Simulation summary

crystal	space group	functional	bulk modulus [GPa]	measured
ScVO4	Cmcm	DFT (PBEsol)	87	ScVO4 (zircon, I41/amd): bulk modulus 178 GPa (300 K, high-pressure powder XRD)
Cu2RhAl3	Cmmm	PET-OMat-S (machine-learned potential)	138	-
WTaRu6	P-6m2	PET-MAD-S 1.6 (machine-learned potential)	249	-
NbVB2	Pmc21, No. 26	DFT (PBEsol)	279	-
BaEu3Zn2	P4mm, No. 99	DFT (r2SCAN)	19	-
Mo2Co	I4/mcm, No. 140	DFT (PBEsol)	285	-
BiSbTe3	Cm	rVV10	32	-
NbW2B6	R-3m	PET-MAD-S 1.6 (machine-learned potential)	225	-